Calculated properties

According to LDA, hcp Cd (P63/mmc) has a C33 of 64.7 GPa, a C44 of 22.1 GPa and a C66 of 39.9 GPa. When it is measured, the C33 is 50.8 GPa (hexagonal, single crystal, 298 K), the C44 is 18.5 GPa (hexagonal, single crystal, 293 K, ultrasonic) and the C66 is 37.5 GPa (hexagonal, single crystal, 298 K).

According to vdW-DF3-opt2, CdCl2-type nickel(II) chloride (R-3m) has a ΔE_f of -0.80 eV/atom. When it is measured, the formation enthalpy is -315.8 kJ/mol, or -1.091 eV/atom (298 K).

According to B3LYP, triclinic silver dimolybdate (remark: it relaxed far from the starting structure) has an electronic dielectric constant of 4.07.

According to HSEsol, CdI2-type vanadium(II) chloride (remark: in its own antiferromagnetic order) has a net magnetic moment μ of 0.00 μB per atom.

At the PET-OMATPES (a learned potential that was trained on r2SCAN), at its own relaxed structure and not DFT's level, Magnéli phase W10O29 shows a V/N of 13.9 Å³ per atom. In experiments on W10O29 (P2/m), the volume is 13.67 Å³/atom (diffraction).

According to PBE+D3, I5 La1 O16 V1 (P2_1/c) has a V spin moment of 0.65 Bohr magnetons.

According to RPBE, Pb3O4 (P42/mbc) has a V/N of 20.9 Å³ per atom. Experimentally, it has a volume of 18.20 Å³/atom (293 K, diffraction).

At the AM05 level, Ag1 Se2 Tl1 (P-31m) shows a net magnetic moment μ of 0.00 μB per atom.

According to rev-vdW-DF2, diamond cubic silicon has an ω_TO(Γ) of 506 cm-1 and an ω_LO(Γ) of 506 cm-1. In the lab, Si (Fd-3m) shows a zone-centre TO phonon of 520 cm⁻¹ (bulk, zero pressure, Raman) and a zone-centre LO phonon of 520 cm⁻¹ (single crystal, wafer substrate, Raman).

According to vdW-DF-cx, rhombohedral bismuth ferrite (R3c) has a unit cell dimension a of 5.561 Å and a unit-cell edge length c of 13.636 Å. Experiment gives it a = 5.58, c = 13.9 Å (rhombohedral R3c perovskite, 298 K, hexagonal axes).

At the RPBE level, As1 Br1 Hg3 S4 (P6_3mc) (remark: it relaxed far from the starting structure) shows a ΔE_f of -0.12 eV/atom.

According to r2SCAN+D3, Ba2 Cu3 Na1 S5 (C2/m) has a ΔE_f of -1.21 eV/atom.

At the AM05 level, lanthanum copper oxytelluride (P4/nmm) shows a unit cell dimension a of 4.135 Å and a unit-cell edge length c of 9.220 Å. Experimentally, it has a = 4.181, c = 9.342 Å (Rietveld refinement of powder diffraction).

At the LC-ωPBE level, orthorhombic dicalcium germanide (at the r2SCAN geometry) shows a computed E_g^dir of 4.47 eV.

At the RPA level, gold monoselenide (C2/m) (cell and ions relaxed in r2SCAN+rVV10) shows a cohesive energy per atom of 2.88 eV/atom.

According to rev-vdW-DF2, half-Heusler GdPdBi has a V/N of 25.4 Å³ per atom.